Crystal  Space group  System  Functional  Result  observed
Hf4ZrN5  I4/m  -  DFT (PBEsol)  computed energy gap 0.00 eV  -
SbAsSe3  Pnma  Sb self-interstitial (Sb_i)  the study of a defect in HSE06 (with r2SCAN+rVV10's lattice and size correction)  deepest defect level from the nearest band edge (HSE06) 0.25 eV  -
Nb3V  Cmcm  -  DFT (PBEsol)  modulus of elasticity in shear 23 GPa; Young's modulus 67 GPa  -
WMo  Fd-3m  -  MS2  formation energy from the elements -0.01 eV/atom  -
HfGeTe4  Cmc21  -  vdW-DF3-opt2  cell volume per atom 29.1 Å^3/atom  volume 29.03 Å³/atom (290 K, diffraction)
CdIn4As4Se  R3m  -  the study of doping limits (r2SCAN, against HSE06's band edges)  n-type dopability limit below the conduction-band minimum (CBM) -0.703 eV; p-type doping limit above the VBM 0.14 eV  -
Zr8C3N2  C2/m  (110) slab  r2SCAN+rVV10  workfunction 3.28 eV  -
digallium tritelluride  Cc  -  r2SCAN+rVV10  formation energy from the elements -0.37 eV/atom  Ga2Te3 (α, F-43m): formation enthalpy -239 kJ/mol, or -0.495 eV/atom
InAsTe3  P21/c  -  DFT (r2SCAN)  formation energy from the elements -0.13 eV/atom  -
NiPt15Se16  Fmmm  -  DFT (r2SCAN)  magnetic moment 0.00 μB/atom  -
Cs2SiSe4  C2/m  (11-1) slab  the study of adsorption in HSE06 (starting from r2SCAN's structures)  DFT-HSE06 adsorption energy of atomic hydrogen 0.84 eV  -
Au2CdZn  P4/mmm  -  DFT (r2SCAN)  formation energy from the elements -0.22 eV/atom  -